Calculations on HfO₄Si (space group #4) (ε_biax = -3% in the (001) plane) with B3LYP+D3(BJ) (remark: doubtful: it includes the strain energy of another functional's geometry) yield an energy relative to the unstrained cell of -5.067 meV/atom.
Calculations on PtZnGe2 (space group P-3m1) (on the lattice of PtZnSn2) with PBEsol+SOC yield a density of states at the Fermi level of 0.421 states/eV per atom and a mean Fermi velocity of 6.771 10⁵ m/s.
With CHGNet 0.3.0 (machine-learned potential), we obtain for spinel Fe₂GeO₄ (uniaxially strained by +1.6% along [111], zero transverse strain) an energy relative to the unstrained cell of 1.394 meV/atom and a uniaxial stress, positive in tension of 2.458 GPa.
Calculations on Ca2Ta2O7 (space group Fd-3m) with PBEsol yield an energy of formation of -3.1 eV per atom.
With PBE, we obtain for 2H-SZn a bulk modulus of 69 GPa. When it is measured, the bulk modulus is 76 GPa (single crystal).
With WC, we obtain for VNbSiN (space group R3m) a computed band gap of 0.0 eV.
Calculations on AgGaSeTe (space group Cm) with LDA yield a volume of 22 Å³ per atom.
Calculations on NbO₆Pb₂Ti (space group #123) with PBE yield a net moment of 0.0 μB per atom.
With PET-OMat-S (machine-learned potential), we obtain for As₃GaIn₄N₂ (space group #160) an energy of formation of 0.1 eV per atom.
Calculations on HgMg₂SeTe₂ (space group #156) with SevenNet-0 (machine-learned potential) yield a volume of 33 Å³ per atom.
With MACE-MPA-0 (machine-learned potential), we obtain for Mo6PtAl (space group Pm-3) (+0.75% uniaxial strain along [111]) an energy relative to the unstrained cell of 0.520 meV/atom and a uniaxial stress, positive in tension of 1.397 GPa.
With rev-vdW-DF2, we obtain for C₃Pb₂Si₃Sn₂ (space group #160) a volume of 18 Å³ per atom.
Calculations on a nanosheet of S₅SeSn₂Zr with PBE yield a computed smallest direct gap of 1.009 eV.
Calculations on MoRe3S4Te4 (space group R3m) with r2SCAN yield an energy of formation of -0.5 eV per atom.
With r2SCAN+rVV10, we obtain for In3GaSe3S (space group P3m1) (at 4 GPa) a lowest optical phonon at the zone centre (negative if imaginary) of 32.17 cm⁻¹.
With PBEsol, we obtain for CN₂Ti₂V (space group #5) (atomic ordering with Imm2 symmetry) a density of 5.629 g/cm³ and a mean distance to the nearest neighbour of 2.069 Å.